{"formula": "CuZnScSe₃", "sg": "Cm, #8", "xc": "r2SCAN meta-GGA", "lowest Γ-point phonon frequency excluding acoustic modes (imaginary reported as negative) [cm-1]": 48.33}
{"formula": "ordered GaSb₀.₂As₀.₈", "sg": "I4̄m2, #119", "xc": "evGW@r2SCAN", "calculated E_gap [eV]": 1.26}
{"formula": "AgGaSn₂", "sg": "P4/mmm, #123", "xc": "HSE06 hybrid DFT", "calculated E_gap [eV]": 0.00}
{"formula": "TiVN", "sg": "P4/nmm, #129", "xc": "HISS", "electronic density of states near the Fermi level (within about 0.2 eV) [states/eV per atom]": 0.268}
{"formula": "infinite-layer SrCuO₂", "sg": "P4/mmm, #123", "xc": "r2SCAN meta-GGA", "remark": "without LO-TO splitting", "highest-frequency Γ mode without LO–TO splitting [cm-1]": 515, "observed": "SrCuO2 (Cmcm): highest zone-centre phonon 580 cm⁻¹ (single crystal, polarized far-infrared reflectivity fit)"}
{"formula": "TaPd", "sg": "P4/nmm, #129", "xc": "DFT-LDA", "calculated E_gap [eV]": 0.00}
{"formula": "ordered HgS₀.₈Te₀.₂", "sg": "I4̄m2, #119", "xc": "DFT (PBEsol)", "elastic stiffness constant C44 [GPa]": 15.62, "Poisson's ratio (Hill)": 0.391, "longitudinal wave velocity of the polycrystalline aggregate [km/s]": 3.074, "transverse sound velocity vt of the polycrystalline aggregate [km/s]": 1.300, "θD from the mean sound velocity [K]": 145.8}
{"formula": "TlK₄CuO₂S", "sg": "P4/mmm, #123", "xc": "MACE-MPA-0 (machine-learned potential)", "atomic volume [Å^3/atom]": 27.8}
{"formula": "Ba3Bi2", "sg": "R-3", "xc": "r2SCAN meta-GGA", "remark": "without LO-TO splitting", "highest-frequency Γ mode without LO–TO splitting [cm-1]": 105}
{"formula": "V₂ZrTiN₄", "sg": "Cmmm, #65", "xc": "DFT (PBEsol)", "remark": "not the ground state; doubtful", "E_f [eV atom⁻¹]": -1.50}
{"formula": "ordered Ga₀.₂Al₀.₈Sb", "sg": "I4̄, #82", "xc": "PET-MAD-S 1.6 (machine-learned potential)", "lowest Γ-point phonon frequency excluding acoustic modes (imaginary reported as negative) [cm-1]": 70.63, "average lattice thermal conductivity at 300 K [W/m·K]": 32.19, "lattice thermal conductivity κ⊥ (normal to c) at 300 K [W/m·K]": 32.69, "c-axis lattice thermal conductivity at 300 K [W/m·K]": 31.18, "isotopically pure lattice thermal conductivity κ_pure at 300 K, averaged over x, y and z [W/m·K]": 32.73}
{"formula": "SrCaAuP", "sg": "F4̄3m, #216", "xc": "r2SCAN meta-GGA", "atomic volume [Å^3/atom]": 24.6}